DFT results

rigid-ion Morse (force field) gives ordered Mg<sub>0.75</sub>Zn<sub>0.25</sub>O (Pmm2) ((010) in-plane biaxial strain of +0.75%) a mean atomic volume of 11.3 Å^3/atom.
GFN1-xTB (tight binding) gives Th2S3-type titanium sesquioxide ((001) in-plane biaxial strain of +1%) a mean atomic volume of 8.9 Å^3/atom. Experimentally, unstrained Ti2O3 (R-3c) has a volume of 10.44 Å³/atom (diffraction).
PBEsol predicts that WZrSi (P-62m) (pressurized to 3 GPa) has a mean atomic volume of 16.2 Å^3/atom.
PBE gives NiCo<sub>3</sub>Si<sub>8</sub> (C2/m) ((001) in-plane biaxial strain of -1%) a mean atomic volume of 12.7 Å^3/atom.
PET-OMAD-S (machine-learned potential) gives AlGaNAs (P3m1) a mean atomic volume of 16.5 Å^3/atom.
PET-MAD-S 1.6 (machine-learned potential) predicts that SiGe (P-3m1) has a mean atomic volume of 21.4 Å^3/atom.
MACE-MPA-0 (machine-learned potential) gives ordered Cd<sub>1.5</sub>Zn<sub>1.5</sub>Ga (Amm2) a mean atomic volume of 19.5 Å^3/atom.
PBEsol gives Cd<sub>3</sub>Ni<sub>3</sub>Te<sub>4</sub> (Pm) ((010) in-plane biaxial strain of -2.4%) a mean atomic volume of 21.5 Å^3/atom.